Simulation summary

r2SCAN+D3 run on TmPO₄ (I4₁/amd) finished: cell parameter a = 6.780 Å, length of lattice vector c = 5.938 Å [measured: a = 6.848, c = 5.994 Å (zircon)]
SCAN run on tetragonal WB finished: volume = 10.2 Å^3/atom [measured: volume 10.27 Å³/atom (diffraction)]
revPBE run on In2BP3O12 (P63/m) finished: volume = 13.5 Å^3/atom [measured: volume 12.42 Å³/atom (293 K, diffraction)]
SCAN run on wolframite InTaO4 (P2/c) finished: volume = 12.0 Å^3/atom [measured: volume 11.98 Å³/atom (diffraction)]
hybrid DFT (HSE06) run on YNiAl₂ (Cmcm) finished: formation energy per atom = -0.71 eV per atom
optB88-vdW run on BaFeSi₄O₁₀ (P4/ncc) finished: volume = 14.5 Å^3/atom [measured: volume 14.19 Å³/atom (diffraction)]
B3LYP run on rock-salt MgS (Fm-3m) (remark: of the electrons alone, at long wavelengths) finished: refractive index n = 2.19, refractive index anisotropy (Δn) = 0.000 [measured: refractive index 2.271 (B1, at 589 nm)]
HISS run on chalcopyrite MgSiP₂, on the r2SCAN structure finished: calculated smallest direct band-gap energy E_g,dir = 2.30 eV [measured: band gap 2.03 eV (chalcopyrite)]
r2SCAN0 run on NaInSe₂ (R3̄m), on the r2SCAN structure finished: calculated band gap = 2.78 eV
HSE06 with spin-orbit coupling run on Sn₂P₂S₆ (Pc), on the r2SCAN structure finished: calculated smallest direct band-gap energy E_g,dir = 2.87 eV
r2SCANh run on LiI (Fm3̄m) finished: cell parameter a = 6.019 Å [measured: a = 6.01 Å (rock salt)]
revTPSS run on fcc Rh finished: B_0 = 299 GPa [measured: bulk modulus 270.4 GPa (300 K)]